First-principles data

crystal & space group & case & method & remark & result & lab value \\
\hline
Nb$_{3}$Fe$_{20}$B$_{6}$ & Fm$\bar{3}$m & - & DFT (PBE) & - & largest on-site spin moment 1.990 Bohr magnetons & - \\
Ag$_{2}$MnSnS$_{4}$ & I$\bar{4}$2m & - & DFT-LDA & - & largest on-site spin moment 3.894 Bohr magnetons & - \\
double perovskite barium nickel tungstate & - & - & r2SCAN meta-GGA & - & largest on-site spin moment 1.667 Bohr magnetons & ordered moment = 2.3 μB (perovskite, for Ni, neutron diffraction) \\
MgMnO3 & R-3 & - & r2SCAN meta-GGA & - & largest on-site spin moment 2.796 Bohr magnetons & ordered moment = 2.527 μB (for Mn, 3 K, powder neutron diffraction) \\
MnHI & P6$_{3}$/mmc & - & MS2 & - & largest on-site spin moment 4.469 Bohr magnetons & - \\
Ba3YFeO6 & R-3c & - & PBE+U & - & largest on-site spin moment 4.230 Bohr magnetons & - \\
NaCrSe$_{2}$ & R$\bar{3}$m & +1% isotropic strain within the (0001) plane & r2SCAN meta-GGA & - & largest on-site spin moment 3.194 Bohr magnetons; energy difference ΔE with respect to the unstrained lattice 1.602 meV per atom; average in-plane normal stress (+ tensile, − compressive) 1.249 GPa & unstrained NaCrSe2 (R-3m): ordered moment = 2.36 μB (for Cr, powder neutron diffraction) \\
EuZn2Ge2 & P4/nmm & +1.5% shear strain between [110] and [001] & DFT (PBE) & - & largest on-site spin moment 6.556 Bohr magnetons; energy difference ΔE with respect to the unstrained lattice 0.468 meV per atom; shear stress τ 0.502 GPa & - \\
Fe$_{2}$AlF$_{9}$ & P$\bar{3}$m1 & - & PBE+U & - & largest on-site spin moment 4.440 Bohr magnetons & - \\
EuBi$_{2}$O$_{4}$I & P4/mmm & - & DFT (PBE) & - & largest on-site spin moment 6.017 Bohr magnetons & - \\
HfFe$_{4}$Si$_{2}$ & P4$_{2}$/mnm & - & DFT (PBE) & - & largest on-site spin moment 0.940 Bohr magnetons & - \\
Fe$_{3}$SO$_{6}$ & R3 & at a pressure of 10 GPa & HSEsol & - & largest on-site spin moment 4.028 Bohr magnetons & - \\
MoWSb2 & P-3m1 & - & PW91 & - & largest on-site spin moment 0.616 Bohr magnetons & - \\
CoPtF$_{4}$ & Cmmm & - & LAK & doubtful: the run may have ended in a false, metastable or unconverged electronic or spin state & largest on-site spin moment 2.743 Bohr magnetons & - \\
Tl$_{2}$VCS & P$\bar{6}$m2 & - & HSE06 hybrid DFT & - & largest on-site spin moment 1.528 Bohr magnetons & - \\
Ba$_{3}$IrMn$_{2}$O$_{9}$ & R3m & -1.5% isotropic strain within the (0001) plane & DFT (PBEsol) & - & largest on-site spin moment 2.208 Bohr magnetons; energy difference ΔE with respect to the unstrained lattice 5.044 meV per atom; average in-plane normal stress (+ tensile, − compressive) -4.108 GPa & - \\
Li6FeCl8 & Fm-3m & - & DFT (PBE) & - & largest on-site spin moment 3.409 Bohr magnetons & - \\
Mn3TeO6 & R-3 & -1% biaxial strain in the (0001) plane & DFT (PBE) & not the ground state & largest on-site spin moment 4.456 Bohr magnetons; energy difference ΔE with respect to the unstrained lattice 1.565 meV per atom; average in-plane normal stress (+ tensile, − compressive) -1.823 GPa & - \\
LiVF$_{6}$ & P2$_{1}$/c & - & r2SCAN meta-GGA & - & largest on-site spin moment 0.000 Bohr magnetons & - \\
PbCrO$_{3}$ & Pm$\bar{3}$m & - & HSE06 hybrid DFT & not the ground state & largest on-site spin moment 2.428 Bohr magnetons & ordered moment = 1.9 μB (perovskite, for Cr, neutron diffraction) \\
EuRh6Ge4 & P-6m2 & - & PBE+U & - & largest on-site spin moment 6.690 Bohr magnetons & - \\
Re4SeTe7 & P3m1 & on the lattice of W4SeTe7 & rev-vdW-DF2 & - & largest on-site spin moment 0.002 Bohr magnetons & - \\
BaMnSb$_{2}$ & I4/mmm & uniaxially strained by +1.5% along [110] & DFT (PBEsol) & - & largest on-site spin moment 3.636 Bohr magnetons; energy difference ΔE with respect to the unstrained lattice 1.440 meV per atom; axial stress under uniaxial loading (tensile positive) 1.056 GPa & BaMnSb2 (I4/mmm): ordered moment = 3.95 μB (for Mn, at 4 K, by neutron diffraction, on a single crystal) \\
Rb2TlVO4 & P21/m & - & r2SCAN meta-GGA & - & largest on-site spin moment 0.000 Bohr magnetons & - \\
Tl$_{2}$Co$_{2}$O$_{3}$ & P4$_{3}$2$_{1}$2 & - & r2SCAN meta-GGA & - & largest on-site spin moment 2.540 Bohr magnetons & - \\
Cu$_{2}$OF$_{2}$ & C2/m & lattice parameters set to Sn$_{2}$OF$_{2}$ values & DFT-LDA & - & largest on-site spin moment 0.000 Bohr magnetons & - \\
Mn & Im-3m & - & DFT (PBEsol) & - & largest on-site spin moment 0.704 Bohr magnetons & Mn (I-43m): ordered moment = 1.7 μB (for Mn) \\
CaCo$_{2}$B$_{2}$O$_{6}$ & I4cm & - & PBE+U & - & largest on-site spin moment 2.680 Bohr magnetons & - \\
YBiMn$_{2}$O$_{6}$ & R3 & - & PBE+U & - & largest on-site spin moment 4.560 Bohr magnetons & - \\
NaNiSbO$_{4}$ & Imma & - & PBE+U & - & largest on-site spin moment 1.780 Bohr magnetons & - \\
O3-potassium chromite & - & - & r2SCAN meta-GGA & not the ground state & largest on-site spin moment 2.910 Bohr magnetons & - \\
Ti$_{3}$VO$_{8}$ & P2/m & - & HSE06 hybrid DFT & - & largest on-site spin moment 0.927 Bohr magnetons & - \\